At the DFT (r2SCAN) level, TiWCoAl5 (P4/mmm, No. 123) shows a volume of 14.4 Å3/atom.

According to DFT-PBE, TiIrCoNi (Pmmm) has an enthalpy of formation of -0.49 eV per atom.

At the PET-OMat-S (machine-learned potential) level, CdCuSb (F-43m, No. 216) (in the unit cell of MgCuSb) shows a Hill shear modulus of 32.07 GPa, an E_VRH of 86.82 GPa, an elastic stiffness c11 of 140.6 GPa, an elastic stiffness c12 of 78.07 GPa, an elastic stiffness c44 of 32.61 GPa and an isotropic Poisson ratio (VRH) of 0.354.

According to DFT-PBE, Rb5CuSe3 (P-62m, No. 189) (remark: doubtful) has a hole effective mass (harmonic mean over directions) of 2.812 mₑ.

According to r²SCAN+rVV10, WVS3Te (Pmn2_1, No. 31) (remark: doubtful) has a density of states within about 0.4 eV of the Fermi energy of 0.441 states/eV per atom.

At the PET-OMAD-S (machine-learned potential) level, TaSiC2 (P3m1, No. 156) (P3m1-type order, 12% pairs of dissimilar atoms) shows an E_rel (reference: P3m1 ordering, 25% unlike pairs) of -49.71 meV/atom.

At the DFT-PBE level, Ba2TiMoO6 (P4/mmm, No. 123) shows an enthalpy of formation of -2.74 eV per atom.

According to SevenNet-l3i5 (machine-learned potential), GaScSi2O7 (C2, No. 5) has a K0 of 157 GPa.

At the PBE+D3(BJ) level, BiI3 (P-3) (+3.6% biaxial strain in the (0001) plane) shows a hole effective mass (harmonic mean over directions) of 3.182 mₑ, an E_strain of 8.032 meV/atom and an average in-plane stress (σxx + σyy)/2 (tensile > 0) of 0.732 GPa.

According to MACE-MPA-0 (machine-learned potential), Hf2Zr3O10 (I4/mmm) (+1.2% biaxial strain in the (001) plane) has a volume of 11.4 Å3/atom.

At the BLYP level, L12-ordered AgAu3 (ε_biax = +1% in the (001) plane) shows a density of states within about 0.2 eV of the Fermi energy of 0.300 states/eV per atom, an average vF of 10.18 10⁵ m/s, an E_strain of 1.005 meV/atom and an average in-plane stress (σxx + σyy)/2 (tensile > 0) of 0.634 GPa.

According to DFT-PBEsol, Y3TiO6 (P-62m) has a volume of 16.8 Å3/atom.

At the DFT (LDA) level, SnGe3Se4 (Pm, No. 6) shows a hole effective mass (harmonic mean over directions) of 0.356 mₑ.

At the DFT (r2SCAN) level, rock-salt HfC (Fm-3m, No. 225) shows a volume of 12.5 Å3/atom.

At the DFT-PBEsol level, GaBP2 (R3m, No. 160) (in the unit cell of AlBP2) shows an elastic stiffness c33 of 265.0 GPa, an elastic stiffness c44 of 71.18 GPa, an isotropic Poisson ratio (VRH) of 0.197, a longitudinal sound speed in the polycrystalline material of 7.498 km/s, an isotropic aggregate VS of 4.608 km/s and a θD from elastic constants of 602.9 K.

According to DFT (LDA), FeNiBP (Pm, No. 6) (at p = 8 GPa) has a volume of 9.0 Å3/atom.

At the rev-vdW-DF2 level, MnBi2P2I2 (R-3m, No. 166) (ε_biax = -0.5% in the (0001) plane) (remark: doubtful) shows a density of states within about 0.2 eV of the Fermi energy of 0.165 states/eV per atom and a DOS spin polarization near EF of -14.00 %.

At the MACE-MPA-0 (machine-learned potential) level, SnSi5C6 (P3m1, No. 156) (under uniaxial strain of +4.5% in the [0001] direction) shows an E_strain of 28.13 meV/atom and a longitudinal stress in uniaxial tension (+) or compression (−) of 16.86 GPa.

According to GFN1-xTB (tight binding), rock-salt GeC (Fm-3m) (-1.5% biaxial strain in the (001) plane) has a density of states within about 0.2 eV of the Fermi energy of 0.466 states/eV per atom, an average vF of 5.360 10⁵ m/s, an E_strain of 4.571 meV/atom and an average in-plane stress (σxx + σyy)/2 (tensile > 0) of -5.268 GPa.

According to MACE-MPA-0 (machine-learned potential), SiSn (C2/c, No. 15) (ε_biax = -0.5% in the (001) plane) (remark: without LO-TO splitting) has a maximum zone-center phonon frequency (no LO-TO splitting) of 390 cm⁻¹.

According to DFT-PBEsol, WMoIrO9 (P4mm, No. 99) (remark: doubtful: the average over energy may be far from the value at the Fermi level itself, and can even change the other way) has a density of states within about 0.4 eV of the Fermi energy of 0.300 states/eV per atom.

According to GFN1-xTB (tight binding), InGa2P3 (Imm2, No. 44) has a volume of 23.4 Å3/atom.

According to PBE+D3(BJ), NiPS3 (C2/m, No. 12) (under uniaxial strain of +1% in the [100] direction) (remark: not the ground state) has a cell parameter a of 5.820 Å, a length of lattice vector b of 9.946 Å, a unit-cell parameter c of 6.452 Å, a density of 3.471 g/cm^3, an average distance from each atom to its closest neighbor of 2.121 Å and a shortest center-to-vertex distance in the S coordination polyhedron of 2.047 Å. As measured, NiPS3 (C2/m) has a = 5.808, b = 10.095, c = 6.63 Å (powder X-ray diffraction, on the paper's own axes).

According to WC, AsVO4 (Cmcm, No. 63) has a magnetization M of 0.33 Bohr magnetons per atom.

At the LDA (VWN) level, HgZnS2 (P3m1, No. 156) (+3% [11-20] uniaxial strain, lateral dimensions fixed) shows a calculated bandgap energy of 0.19 eV.

At the DFT-PBE level, Tm2Pr3Ni2Cd4 (Pbam, No. 55) shows a cell parameter a of 7.950 Å, a length of lattice vector b of 18.64 Å and a unit-cell parameter c of 3.617 Å.

According to DFT (r2SCAN), Mn6IrPt (P-6m2, No. 187) (ε_biax = +1.5% in the (0001) plane) has a total DOS at the Fermi energy of 0.856 states/eV per atom.

According to r²SCAN+rVV10, BaHfFe2Si2 (P4mm, No. 99) (ε_biax = -1.6% in the (100) plane) has a density of states within about 0.2 eV of the Fermi energy of 0.662 states/eV per atom.

According to DFT-PBEsol, HfMoN2 (Pnnm, No. 58) (under uniaxial strain of +1% in the [010] direction) has a distance from nitrogen to the furthest atom in its first coordination sphere of 2.234 Å and an avg. transverse strain εT of -0.257 %.

According to DFT-PBEsol, B2 ScRu (Pm-3m) (-1.5% uniaxial strain along [110]) (remark: without LO-TO splitting) has a maximum zone-center phonon frequency (no LO-TO splitting) of 227 cm⁻¹.

According to DFT (r2SCAN), LuLaRu6Sn4 (P6/mmm, No. 191) (at p = 3 GPa) (remark: doubtful) has a density of states within about 0.4 eV of the Fermi energy of 0.827 states/eV per atom.

According to r²SCAN+D3(BJ)-ATM, CdCl2 (R-3m) has a CBM effective mass of 0.39 mₑ.